## Na8Sn3 (R-3m)
DFT (r2SCAN) results
shear modulus of elasticity: 12 GPa
E: 29 GPa

## enargite-type copper selenophosphate
DFT (r2SCAN) results
formation energy from the elements: -0.21 eV per atom

## CaAl4O7 (C2/c)
Boltzmann equation in r2SCAN results
fractional contribution of intermode tunnelling to κph at T = 300 K from the phonon Boltzmann equation in r2SCAN: 7.00 %
κL,max/κL,min at 300 K (r2SCAN, BTE): 1.53
worst-direction phonon thermal conductivity kph at 300 K (Boltzmann transport, r2SCAN): 7.98 W/mK
mean fractional phonon linewidth at T = 300 K from r²SCAN Boltzmann transport calculations: 1.18 %
average κL (r2SCAN, 300 K): 9.66 W/mK

## lithium ditungstate (P-1)
TASK results
theoretical electronic band gap: 4.52 eV
experimental value: band gap = 4.03 eV (powder, UV-Vis diffuse reflectance)